Computed values

Calculations on MoWP2O10 (space group P4mm) with DFT (PBEsol) yield a largest spin moment on one atom of 0.958 μB and an energy of mixing from MoPO5 and WPO5 in the P4/n structure of -7.014 meV/atom.
With DFT (r2SCAN), we obtain for CrPS$_4$ (space group C2/m, No. 12) a largest spin moment on one atom of 2.971 μB. When it is measured, the ordered moment is 2.8 μB (for Cr, give or take 0.1, at 3 K, by neutron diffraction, on a powder).
With DFT (PBEsol), we obtain for CrFeAs$_2$ (space group Pmc2$_1$, No. 26) a largest spin moment on one atom of 1.233 μB.
With LAK, we obtain for V$_2$CoNiSi$_2$ (space group R3m, No. 160) a largest spin moment on one atom of 0.878 μB.
Calculations on Mg$_4$CdCuO$_6$ (space group P2/m, No. 10) with DFT-LDA yield a largest spin moment on one atom of 0.551 μB.
Calculations on EuIn$_2$As$_2$ (space group P6$_3$/mmc, No. 194) with DFT (PBEsol) yield a largest spin moment on one atom of 6.767 μB.
With rev-vdW-DF2, we obtain for CrSBr (space group Pmmn, No. 59) a largest spin moment on one atom of 2.886 μB. When it is measured, the ordered moment is 3.09 μB (for Cr, at 1.8 K, by neutron diffraction, on a powder).
Calculations on V$_6$HgGe (space group Pm$\bar{3}$, No. 200) with DFT (PBEsol) yield a largest spin moment on one atom of 0.058 μB.
Calculations on a free-standing 2D crystal of MnPtSe$_4$ with DFT (r2SCAN) yield a largest spin moment on one atom of 3.276 μB.
Calculations on RbLaRu$_2$O$_6$ (space group P4/mmm, No. 123) with DFT (PBE) (remark: doubtful) yield a largest spin moment on one atom of 0.268 μB.
Calculations on LiNbO3-type MnTiO$_3$ with DFT (PBEsol) yield a largest spin moment on one atom of 4.155 μB. When MnTiO3 (R3c) is measured, the ordered moment is 3.9 μB (for Mn, at 2 K, by neutron diffraction).
Calculations on a neutral Ga vacancy in Sc2GaAlN4 (space group I-4) (32-atom cell) with DFT (PBE) yield a largest spin moment on one atom of 0.272 μB.
Calculations on Sb$_{i}^{×}$ in Na$_3$Sb (space group Cmcm, No. 63) (under -1.2% of biaxial strain in the (11-20) plane, 32-atom cell) with PBE0 yield a largest spin moment on one atom of 0.128 μB.
With DFT (PBE), we obtain for the (110) face of Cs$_2$MoTlF$_6$ (space group Fm$\bar{3}$m, No. 225) (6.8 Å film) a largest spin moment on one atom of 1.625 μB.
With PBE+U, we obtain for FeAlGaF$_9$ (space group P3m1, No. 156) a largest spin moment on one atom of 4.371 μB.
With DFT (PBEsol), we obtain for the (110) surface of Cs2NiO2 (space group I4/mmm) (9.2 Å film) a largest spin moment on one atom of 1.188 μB.
Calculations on a free-standing 2D crystal of CdCl2-type CoCl$_2$ (space group R$\bar{3}$m, No. 166) (3 layers) with hybrid DFT (HSE06) yield a largest spin moment on one atom of 2.671 μB.
With DFT (PBEsol), we obtain for V$_{Ge}^{×}$ in β-Ge$_3$N$_4$ (28-atom cell) (remark: doubtful) a largest spin moment on one atom of 0.696 μB.
With DFT-LDA, we obtain for a free-standing 2D crystal of CdI2-type MnI$_2$ (3 layers) (remark: not the ground state) a largest spin moment on one atom of 4.217 μB.
With DFT (PBE), we obtain for MgFeF$_4$ (space group Cmmm, No. 65) a largest spin moment on one atom of 3.685 μB.
With rev-vdW-DF2, we obtain for CrPSe$_4$ (space group C2/m, No. 12) a largest spin moment on one atom of 2.807 μB.
Calculations on trogtalite (CoSe$_2$) with hybrid DFT (HSE06) yield a largest spin moment on one atom of 1.262 μB.
With DFT-LDA, we obtain for NiTiCl6 (space group R3) a largest spin moment on one atom of 1.373 μB.
With DFT (PBE), we obtain for a neutral Mg vacancy in MgTe (space group P6422) (24-atom cell) a largest spin moment on one atom of 0.000 μB.
Calculations on cubic perovskite SrCrO$_3$ with DFT (PBE) yield a largest spin moment on one atom of 1.421 μB. In experiments on SrCrO3 (tetragonal perovskite, P4/mmm), the ordered moment is 0.8 μB (for Cr, minority tetragonal phase).
Calculations on Ti$_2$NbVO$_8$ (space group P1, No. 1) with DFT (r2SCAN) (remark: doubtful: the moment doesn't fit the electron count, so bands are partly filled on this k-mesh) yield a largest spin moment on one atom of 1.199 μB.
With DFT (PBEsol), we obtain for CrF$_2$ (space group P2$_1$/c, No. 14) (under -1.2% of biaxial strain in the (100) plane) a largest spin moment on one atom of 3.016 μB. Experimentally, unstrained CrF2 (P21/c) has an ordered moment of 3.96 μB (for Cr, 4.2 K).
With DFT (PBE), we obtain for a free-standing 2D crystal of CdCoBr$_4$ a largest spin moment on one atom of 2.468 μB.
Calculations on In$_{As}^{×}$ (next to 1 Al and 3 In) in In$_2$Ga$_2$AlAs$_5$ (space group R3m, No. 160) (40-atom cell) with PBE+D3(BJ) yield a largest spin moment on one atom of 0.000 μB.
With DFT (PBE), we obtain for the (110) face of CePdBi (space group F$\bar{4}$3m, No. 216) (12.1 Å film) a largest spin moment on one atom of 1.001 μB.
With WC, we obtain for H$_4$CoO$_2$Cl$_2$ (space group C2/m, No. 12) a largest spin moment on one atom of 2.490 μB. In the lab, H4CoO2Cl2 (C2/m) shows an ordered moment of 3.3 μB (for Co).
With DFT (PBE), we obtain for H$_{i}^{×}$ in CsBr (space group I4/mmm, No. 139) (under -1.5% of biaxial strain in the (001) plane, 32-atom cell) (remark: doubtful) a largest spin moment on one atom of 0.800 μB.